According to PET-OMat-S+D3(BJ) (machine-learned potential), Na<sub>5</sub>LiS<sub>6</sub> [Amm2] has a volume of 20.4 Å^3/atom.
According to HSE06, Pb<sub>3</sub>ZrNb<sub>2</sub>O<sub>9</sub> [P4mm] has a calculated energy band gap of 0.00 eV.
According to PBEsol, Fe<sub>2</sub>P [Fm-3m] (in the Ir<sub>2</sub>P lattice) has a net magnetic moment μ of 0.90 Bohr magnetons per atom. Measurements on unstrained Fe2P (P-62m) find a saturation moment per atom of 0.98 μB (single crystal, 4.2 K, magnetization along the principal axes).
At the HSE06 level, Al<sub>2</sub>CS [P3m1] shows a calculated energy band gap of 2.57 eV.
At the r²SCAN level, HfSc2Fe [P4/mmm] shows a near-Fermi-level density of states (DOS, window half-width ≈ 0.2 eV) of 0.915 states/eV per atom and an average v<sub>F</sub> of 2.870 10⁵ m/s.
At the revTPSS level, fcc Pt (under biaxial strain of +1.6% in the (001) plane, other dimensions fixed) shows a near-Fermi-level density of states (DOS, window half-width ≈ 0.2 eV) of 1.837 states/eV per atom and an average v<sub>F</sub> of 4.154 10⁵ m/s.
At the LDA level, CsGeCl<sub>3</sub> [R3m] shows an electron effective mass m* of 0.09 m0.
At the SCAN level, MgGe<sub>2</sub>ZnO<sub>4</sub> [P3m1] shows a calculated direct gap E<sub>g</sub>,dir of 0.993 eV.
According to PBEsol, rock-salt NaBr has a cell parameter a of 5.934 Å, a density of 3.271 g/cm^3 and an average distance from each atom to its closest neighbor of 2.967 Å. In the lab, it shows a = 5.962 Å and a density of 3.205 g/cm³ (cubic, 290.65 K).
At the PBEsol level, CuCo<sub>4</sub>AlSe<sub>8</sub> [F-43m] shows a volume of 17.7 Å^3/atom.
According to PBEsol, beta-tridymite SiO<sub>2</sub> has a calculated energy band gap of 6.29 eV. In the lab, SiO2 (P3221) shows an optical gap of 9.65 eV (low-loss EELS onset).
According to PBE+U, Ba<sub>6</sub>Gd<sub>2</sub>Al<sub>4</sub>O<sub>15</sub> [C2] has a net magnetic moment μ of 0.52 Bohr magnetons per atom.
At the PBE level, MoN [P63/mmc] shows a volume of 10.1 Å^3/atom. Experiment gives MoN (P63mc) a volume of 10.01 Å³/atom (diffraction).
According to PBEsol, a sheet of Ge2SSe (+1.2% biaxial strain in its plane) has a calculated direct gap E<sub>g</sub>,dir of 1.166 eV.
At the RPBE level, VWCAs [R3m] shows a near-Fermi-level density of states (DOS, window half-width ≈ 0.2 eV) of 0.606 states/eV per atom and an average v<sub>F</sub> of 3.020 10⁵ m/s.
At the r²SCAN level, Al<sub>2</sub>PN [P-4m2] shows an elastic constant C<sub>44</sub> of 97.45 GPa.